Simulation summary

ScPt₅P in P4/mmm | r²SCAN-L | density of states within about 0.4 eV of the Fermi level 0.237 states/eV per atom
In2Al2PSb3 in P1, Si substituting for Sb (site 1 of 3), 1 in 12 | r²SCAN | substitution energy 1.4 eV
Nb4AlB in P4/mcc, (101) surface, 5.8 Å film | r²SCAN | surface energy 2.6 J/m2
V₄CrMn₃ in P4/mmm | GGA-PBEsol | density of states within about 0.2 eV of the Fermi level 0.628 states/eV per atom | shear modulus (Hill average) 109.3 GPa | Young's modulus (Hill average) 287.4 GPa | elastic constant C11 490.9 GPa | elastic constant C12 146.2 GPa | elastic constant C13 138.4 GPa
CrAl in Imma, (110) surface, 8.6 Å film | GGA-PBEsol (remark: doubtful) | magnetic moment 0.3 μB/atom
ordered Hf₀.₂₅Zr₀.₇₅Sb₀.₅P₀.₅(112̄0) surface in P3m1, 7.6 Å film | HSE | computed band gap 0.0 eV
Sn₃P₄ in R3̄m | HSE | density of states within about 0.2 eV of the Fermi level 0.145 states/eV per atom
Ni₆Cu₅Al(001) surface in Immm, 16.0 Å film | r²SCAN+rVV10 | work function 4.9 eV
Zr₂AgIn in P4/mmm | HSE | density of states within about 0.2 eV of the Fermi level 0.732 states/eV per atom | mean Fermi velocity 3.789 10⁵ m/s
hexagonal C40 titanium disilicide, cadmium replacing silicon, 16.7% Cd | HSE | density of states within about 0.4 eV of the Fermi level 0.473 states/eV per atom
stannite Cu2HgSnSe4 in I-42m | r²SCAN | lattice constant a 5.873 Å | lattice constant c 11.47 Å [experiment: a = 5.829 Å (powder X-ray diffraction)]
La₂IrPt₃Ga₄ in P4̄m2, neutral hydrogen interstitial defect, 30-atom cell, from the pure elements | r²SCAN | formation energy 0.1 eV
Lu₂Cr₂CSi₂ in Fmmm | PBEsol+DMFT | largest lasting moment of a d shell in the paramagnet 0.432 μB | largest instantaneous moment of a d shell 1.943 μB | mass enhancement of the quasiparticles 1.296
Pb₈Te, (001)-oriented slab, about 10 Å thick, with Ge for the outermost Pb | GGA-PBEsol | mean distance to the nearest neighbour 2.844 Å | height between the outermost atoms 9.023 Å | distance from a replaced site to the nearest atom of the rest of the film 2.777 Å
Sr₂MgIn₂(100) surface in P4/mbm, 7.9 Å film | r²SCAN+D3(BJ) | work function 2.6 eV
Sc₆Cu₅Zn in Cmmm | HSE | density of states within about 0.4 eV of the Fermi level 0.537 states/eV per atom
ordered Mg₀.₂₅Cd₀.₇₅S in P3m1, indium replacing magnesium, 1 in 4 | GGA-PBEsol (remark: doubtful) | substitution energy 2.5 eV
Ti2HgBr4 in C2/m | MS0 (remark: doubtful: it includes the strain energy of another functional's geometry) | formation energy -1.0 eV/atom
silicon monotelluride in R3̄m, 2D sheet, 2 layers | DFT-LDA | density of states within about 0.2 eV of the Fermi level 0.134 states/eV per atom
Ca₃Ga₄Al₂ in C2/m | SevenNet-0 (machine-learned potential) | lowest optical phonon at the zone centre (negative if imaginary) 56.36 cm⁻¹
LaYAsSb in R3m | PET-OMat-S (machine-learned potential) | formation energy -1.4 eV/atom
Y2CuTe in Cmcm, (110) surface, 7.9 Å film | PET-OMat-S (machine-learned potential) | surface energy 0.9 J/m2
TaTi₂SnS₈ in C2/m, neutral sulfur vacancy defect (site 3 of 4), 24-atom cell | rev-vdW-DF2 | density of states within about 0.4 eV of the Fermi level 0.376 states/eV per atom
CaTlI₃ in P2₁/m, 2D sheet, 4 layers | rVV10 | electron affinity 3.0 eV
Sr2HgP2 in Cmc21, Te substituting for P (8-fold site), 1 in 12 | r²SCAN+SOC | computed widest gap near the Fermi level 0.731 eV | computed gap between filled and empty levels 0.000 eV
LaYP₂ in P4/mmm, neutral lanthanum vacancy defect, 32-atom cell | r²SCAN+SOC | density of states within about 0.4 eV of the Fermi level 0.349 states/eV per atom
Zr₅Pb₃O in P6₃/mcm, chlorine replacing oxygen, 1 in 4 | BEEF-vdW (remark: doubtful: it includes the strain energy of another functional's geometry) | substitution energy 2.9 eV
BaRu2AsP in I4mm, neutral P interstitial, 25-atom cell | GGA-PBEsol | density of states within about 0.4 eV of the Fermi level 0.352 states/eV per atom
SrZnSi in P63/mmc, (11-20) surface, 6.4 Å film | r²SCAN | surface energy 1.1 J/m2
ordered AlAs₀.₇₅Sb₀.₂₅ in I4̄2m | GW (G0W0 from r²SCAN) | computed widest gap near the Fermi level 1.766 eV | computed gap between filled and empty levels 1.766 eV
hafnium disilicide in C2/c, indium replacing hafnium, 1 in 10 | r²SCAN | density of states within about 0.4 eV of the Fermi level 0.268 states/eV per atom
MgIn₂Po₄(101) surface in I4̄2m, 17.1 Å film | r²SCAN+D3(BJ)-ATM | ionization potential 5.1 eV